First-principles data

Formula; Space group; System; Theory; Calculated band gap [eV]; experiment
Y6P5As; C2/m; -; DFT (r2SCAN); 0.0; -
Ba3GeO; Pnma; (001)-oriented surface, 7.4 Å thick film; r2SCAN+D3(BJ); 0.2; bulk Ba3GeO (orthorhombic inverse perovskite, Pnma): band gap = 0.58 eV (ceramic, 300 K, diffuse reflectance)
Sn3Sb6Te11Se; Cm; -; r2SCAN0; 1.3; -
RbBS2; -; (11-20) film, about 8 Å thick; sX-LDA; 3.4; -
HfPtGe; P-62m; (10-10)-oriented surface, 5.8 Å thick film; hybrid DFT (HSE06); 0.0; -
PtNi4Cu4; I4/mmm; (100) surface, 7.6 Å film; hybrid DFT (HSE06); 0.0; -
ScPdIn2; Cmcm; (001)-oriented surface, 14.5 Å thick film; DFT (r2SCAN); 0.0; -
Mg4Sc5Al; P4/mmm; (110) surface, 5.0 Å film; HISS; 0.0; -